Computed values

Ba3SrFe2Se9 (space group #156) (at 1.5 GPa) was studied in DFT-LDA (remark: not the ground state), where its magnetic moment equals 0.01 μB/atom.

gadolinium oxide chloride (GdOCl) (space group #129) was studied in hybrid DFT (HSE06), where its magnetic moment equals 2.33 μB/atom.

Measurements on KCrS2O8 (P-3) find a saturation moment per atom of 0.25 μB (powder, 1.8 K, magnetisation against field). KCrS2O8 (space group #147) was studied in OFR2, where its magnetic moment equals 0.25 μB/atom.

Within DFT (r2SCAN), Cr5Te6Se2 (space group #12) is found to have a magnetic moment of 1.10 μB/atom.

Y2CoNi4Si3 (space group #115) was studied in DFT-LDA, where its magnetic moment equals 0.18 μB/atom.

Within DFT-LDA, LaMnPtGe2 (space group #119) is found to have a magnetic moment of 0.00 μB/atom.

ScZrCoZn (space group #99) was studied in DFT (PBEsol), where its magnetic moment equals 0.09 μB/atom.

Within DFT (PBEsol), Ru2CoSn (space group F-43m) (on the lattice of Fe2CoSn) is found to have a magnetic moment of 0.52 μB/atom.

Fe5Ru4Si3 (space group Imm2) was studied in hybrid DFT (HSE06), where its magnetic moment equals 1.35 μB/atom.

Within HLE17, NpNi2Ge2 (space group #139) is found to have a magnetic moment of 0.00 μB/atom.

Within r2SCAN-L, CrAu6In (space group #123) (opposite spins on successive (001) layers) is found to have a magnetic moment of 0.00 μB/atom.

Experiment gives CrSBr (Pmmn) a saturation moment per atom of 0.9167 μB (orthorhombic layered van der Waals, single crystal, in a saturating field, magnetization). CrSBr (space group Pmmn) was studied in r2SCAN+rVV10, where its magnetic moment equals 1.00 μB/atom.

IrNiPd4 (space group #38) was studied in DFT (r2SCAN), where its magnetic moment equals 0.49 μB/atom.

HfFeBC (space group #129) (+3% isotropic strain within the (001) plane) was studied in DFT (r2SCAN) (remark: not the ground state), where its magnetic moment equals 0.40 μB/atom.

Within BEEF-vdW, NiCo4Ge2 (space group #166) (under biaxial strain of +1.5% in the (0001) plane, other dimensions fixed) is found to have a magnetic moment of 0.31 μB/atom.

IrNi5CuAg (space group Immm) was studied in DFT (r2SCAN), where its magnetic moment equals 0.49 μB/atom.

V3Nb3Ge2Si (space group #189) (at 5 GPa) was studied in DFT (PBEsol), where its magnetic moment equals 0.22 μB/atom.

Within DFT (PBEsol), CrAgNi2 (space group #22) is found to have a magnetic moment of 0.00 μB/atom.

FeBi2 (space group I4/mcm) (spins 90° spiral) was studied in DFT-LDA, where its magnetic moment equals 0.00 μB/atom.

Co3Sn4 (space group #166) (using the Rh3Sn4 cell parameters) was studied in DFT (r2SCAN), where its magnetic moment equals 0.25 μB/atom.

NbCu7 (space group #225) was studied in hybrid DFT (HSE06), where its magnetic moment equals 0.32 μB/atom.

Within hybrid DFT (HSE06), ScPt2Co (space group #123) is found to have a magnetic moment of 0.47 μB/atom.

Within DFT (r2SCAN), CrCu2ZnN (space group #123) (under biaxial strain of -4.5% in the (001) plane, other dimensions fixed) is found to have a magnetic moment of 0.58 μB/atom.

Within rMS-RPBEl, RuGaO4 (space group #14) is found to have a magnetic moment of 0.18 μB/atom.